At the SevenNet-0 (machine-learned potential) level, Ag1 I1 Mg2 O6 (space group R3, No. 146) (R3 chemical order, 100% hetero-pairs) shows a V/N of 12.2 Å³/atom.

In the lab, NaSbS2 (P-1) shows a volume of 23.95 Å³/atom (diffraction). At the SevenNet-0 (machine-learned potential) level, alpha-NaSbS$_{2}$ (initially P-1) shows a V/N of 25.1 Å³/atom.

At the DFT (r2SCAN) level, Al1 C1 Hf3 (space group Cmcm, No. 63) shows an E$_{form}$ of -0.71 eV/atom.

According to DFT-PBEsol, TaCoPtAl5 (space group Pmm2) has a bulk elastic modulus of 155 GPa.

At the PET-OMAD-S (machine-learned potential) level, Br6 Ca1 Sb1 Tl1 (space group P312, No. 149) shows a modulus of rigidity (Hill average) of 4.92 GPa, a Young's modulus (Voigt–Reuss–Hill average) of 13.29 GPa, a single-crystal elastic constant C11 of 26.67 GPa, a single-crystal elastic constant C12 of 16.58 GPa, a single-crystal elastic constant C13 of 10.97 GPa and a single-crystal elastic constant C33 of 14.46 GPa.

At the PET-OMat-S (machine-learned potential) level, As1 Hg1 N1 (space group P3m1, No. 156) (remark: doubtful: it relaxed to a cell whose proportions differ from the given one's by over 8%; without LO-TO splitting) shows a highest optical phonon frequency at Γ of 569 1/cm.

Experimentally, GaF3 (R-3c) has a band gap of 9.6 eV (rhombohedral). At the GW (G₀W₀@PBEsol) level, rhombohedral GaF$_{3}$ shows a calculated band gap of 9.02 eV.

According to PET-OMat-S (machine-learned potential), Ni5GaP (space group P4/mmm) (+0.8% biaxial strain in the (100) plane) has a V/N of 11.7 Å³/atom.

According to DFT-PBEsol, Hg1 Pb1 S1 Se1 (space group P2/m, No. 10) (remark: doubtful: the cell's symmetry or starting geometry may have kept it from a lower structure) has a density of 6.398 g/cm^3 and a ⟨d$_{NN}$⟩ of 2.523 angstrom.

At the r2SCAN+D3(BJ) level, HfPtSe4 (space group C2/m) shows an E$_{form}$ of -0.91 eV/atom.

At the rVV10 level, Mo1 S6 Sn1 Zr1 (space group P3m1, No. 156) shows a density of electronic states g(E) within roughly 0.2 eV on either side of the Fermi level of 0.260 states/eV per atom.

At the mBJ level, Be4 S5 Zn1 (space group I-4m2, No. 119) shows a calculated band gap of 4.13 eV.

According to DFT-PBEsol, Fe3ZnCd2 (space group P4/mmm) has a V/N of 14.2 Å³/atom.

Experiment gives unstrained O2 Ru1 (P42/mnm) a volume of 10.46 Å³/atom (diffraction). According to DFT-PBEsol, O2 Ru1 (space group C2/m, No. 12) (+0.5% biaxial strain parallel to (001)) has a V/N of 11.0 Å³/atom.

At the RPA@r2SCAN level, Mo1 Ti3 (space group Immm, No. 71) shows an E$_{form}$ of -0.01 eV/atom.

According to MACE-MPA-0+D3(BJ) (machine-learned potential), C$_{2}$H$_{6}$Cl$_{5}$SeTa (space group Cmc2$_{1}$, No. 36) has a V/N of 17.9 Å³/atom.